* K2TiTeO6 (Fm-3m, cubic), at the lattice parameters of K2HfTeO6: RS-DDH calculated lowest direct band-gap energy E_dir 2.651 eV
* Ti4Pt4Ge3Si (Pmm2, orthorhombic): hybrid DFT (HSE06) calculated lowest direct band-gap energy E_dir 1.671 eV
* tetragonal PbTiO3, -1% biaxial strain parallel to (110): TPSSh calculated lowest direct band-gap energy E_dir 3.581 eV
* Na2TiSe3 (Imm2, orthorhombic): PBE0+SOC calculated lowest direct band-gap energy E_dir 3.385 eV
* BaCd2O3 (P-3m1, trigonal), at the lattice parameters of SrCd2O3: WC calculated lowest direct band-gap energy E_dir 1.224 eV
* Ge2SeTe (R3m): LDA (VWN) calculated lowest direct band-gap energy E_dir 1.009 eV
* BN (F-43m), +1.6% biaxial strain in the (110) plane: hybrid DFT (HSE06) calculated lowest direct band-gap energy E_dir 10.02 eV; vs experiment: BN (hexagonal (layered), P63/mmc): smallest direct gap 6.42 eV (film, 300 K, photocurrent excitation spectroscopy)
* RbLiSe (P4/nmm): GW (G₀W₀@PBE) calculated lowest direct band-gap energy E_dir 4.051 eV